| compound | space group | case | functional | remark | electrical resistivity at 300 K [μΩ cm] | experiment |
|---|---|---|---|---|---|---|
| orthorhombic W2PtIr | Amm2, no. 38 | - | DFT (PBEsol) | - | 51 | - |
| Ni3Sn | I4/mmm | - | DFT (PBEsol) | - | 7 | Ni3Sn (P63/mmc): resistivity 6.5 μΩ cm (single crystal, 300 K, resistivity with current along c) |
| Co3NiSi8 | Pm-3m | +3% biaxial strain in the (110) plane | DFT (r2SCAN) | - | 11 | - |
| PtZnSi | P4/nmm | - | DFT (PBEsol) | - | 18 | - |
| orthorhombic Mo5Pt3 | Cmmm, no. 65 | - | DFT (r2SCAN) | - | 28 | - |
| tetragonal Cu2Rh3Al5 | P4/mmm, no. 123 | - | DFT (r2SCAN) | - | 8 | - |
| orthorhombic TiW | Imma, no. 74 | - | DFT (PBEsol) | - | 21 | - |
| Zr3Cu3SiGe2 | P-62m | - | DFT (PBEsol) | - | 82 | - |
| Nb3In | P4/mmm | - | DFT (r2SCAN) | - | 29 | - |
| cubic MgYPdAg | F-43m, no. 216 | - | DFT (r2SCAN) | - | 23 | - |
| hexagonal CaMoB4 | P6/mmm, no. 191 | - | DFT (PBEsol) | doubtful: two programs disagree under PBEsol | 14 | - |
| Zr2TaIr | P42/mmc | - | DFT (PBEsol) | - | 53 | - |